With r²SCAN, we obtain for cubic dysprosium rhodium telluride DyRhTe (#216) an E_form of -1.27 eV/atom.

Calculations on orthorhombic intermetallic Zr₅Nb₃Cd₃Al₃ (#25) with r²SCAN yield a density of 7.04 g/cm3, an energy relative to competing phases of 57 meV/atom, a cohesive energy (E_coh) of 4.65 eV/atom and a DOS(E_F) of 0.57 per eV per atom.

Calculations on triclinic Sr₂CoSbO₆ (#2) with r2SCAN+rVV10 yield a site magnetic moment (max.) of 2.90 Bohr magnetons and a μ_0M of 0.00 T.

With HSE, we obtain for CaTa2O4 (Pmc21) a theoretical VBM–CBM gap of 2.11 eV.

Calculations on monoclinic nickel iron chloride Ni₂FeCl₇ (#12) with r2SCAN+rVV10 yield an E_form of -1.13 eV/atom.

With PBE0, we obtain for tetragonal lead zinc fluoride Pb₂ZnF₆ (#139) a total magnetic moment per atom of 0.00 μ_B/atom.

With r²SCAN, we obtain for orthorhombic radium strontium hafnium oxide RaSrHf₂O₆ (#44) an E_form of -3.58 eV/atom.

With r²SCAN, we obtain for monoclinic sodium lead bismuth telluride NaPbBiTe₃ (#8) an electronic dielectric permittivity ε_el (r2SCAN meta-GGA) of 18.88.

Experiment gives Ba2CaOsO6 (Fm-3m) a volume of 14.60 Å³/atom (diffraction). With r²SCAN, we obtain for double perovskite Ba₂CaOsO₆ an atomic volume of 14.6 Å^3/atom.

Calculations on tetragonal lithium iridium hydride LiIrH₈ (#82) with r2SCAN+D4 yield an E_form of -0.14 eV/atom.

Calculations on triclinic chlorine difluoride (#2) with HSE yield a theoretical VBM–CBM gap of 4.31 eV.

With r2SCAN+rVV10, we obtain for RbOCN (Ama2) an atomic volume of 17.5 Å^3/atom.

With r2SCAN+rVV10, we obtain for rhombohedral rubidium calcium chloride Rb₄CaCl₆ (#167) an E_form of -2.46 eV/atom.

Experimentally, Fe2O3 (R-3c) has a volume of 10.06 Å³/atom (diffraction). Calculations on Fe2O3 (P-3m1) with r2SCAN+U yield an atomic volume of 11.1 Å^3/atom.

Calculations on vacancy-ordered double perovskite Rb2MnCl6 (Fm-3m) with GGA-PBE yield a density of 2.79 g/cm3, an energy relative to competing phases of -112 meV/atom and a cohesive energy (E_coh) of 3.04 eV/atom.

With r²SCAN, we obtain for CsSbO3 (R-3) a density of 5.03 g/cm3, an energy relative to competing phases of -9 meV/atom and a cohesive energy (E_coh) of 4.06 eV/atom.

With r2SCAN+rVV10, at 300 K with vibrations, we obtain for rhombohedral lithium vanadium fluoride LiVF₃ (#155) a mean atomic volume at T = 300 K (r²SCAN, lattice vibrations included) of 10.72 Å^3/atom.

With PBE0, we obtain for K2SnF6 (Fm-3m) an E_form of -2.81 eV/atom.

Calculations on cubic caesium lead bromide (#221) with r2SCAN+rVV10 yield a Pb s character of the valence band edge of 30 %.

With r2SCAN+rVV10, we obtain for monoclinic silver(II) chloride (#14) a density of 4.25 g/cm3, an energy relative to competing phases of 4 meV/atom, a cohesive energy (E_coh) of 2.50 eV/atom and a DOS(E_F) of 0.44 per eV per atom.

Calculations on monoclinic sulfur(II) chloride (#4) with r2SCAN+D4 yield a theoretical minimum direct band gap of 1.97 eV.

Calculations on NiMnSb2O8 (Imm2) with r2SCAN+U yield a density of 6.25 g/cm3.

With r2SCAN+rVV10, we obtain for monoclinic Pb₃H₂S₃Br₂ (#8) a total magnetic moment per atom of 0.00 μ_B/atom.

Calculations on Li2NiRhO4 (P2/m) with r²SCAN yield an atomic volume of 8.9 Å^3/atom.

Calculations on tetragonal tungsten molybdenum oxide W₂MoO₆ (#136) with r2SCAN+U yield an E_form of -2.06 eV/atom.

Calculations on CdP4 (P21/c) with r²SCAN yield an E_form of -0.14 eV/atom.

Calculations on tetragonal Y₃Mn₂As₂F₇ (#99) with r2SCAN+U yield an atomic volume of 18.6 Å^3/atom.

With r²SCAN, we obtain for cubic intermetallic MnRu (#221) a density of 9.66 g/cm3, an energy relative to competing phases of -45 meV/atom, a cohesive energy (E_coh) of 4.88 eV/atom and a DOS(E_F) of 0.48 per eV per atom.

Calculations on CsUO3Br (P21/m) with r²SCAN yield an atomic volume of 24.4 Å^3/atom.

Calculations on YH2Cl (P21/m) with r2SCAN+rVV10 yield a density of 3.64 g/cm3 and a cohesive energy (E_coh) of 3.97 eV/atom.

Calculations on tetragonal intermetallic ZrCo₄Al₈ (#139) with r²SCAN yield an atomic volume of 13.5 Å^3/atom.

With r2SCANh, we obtain for Ba2TeF2 (I4/mmm) a theoretical minimum direct band gap of 3.26 eV, a density of 5.45 g/cm3 and an energy relative to competing phases of -4 meV/atom.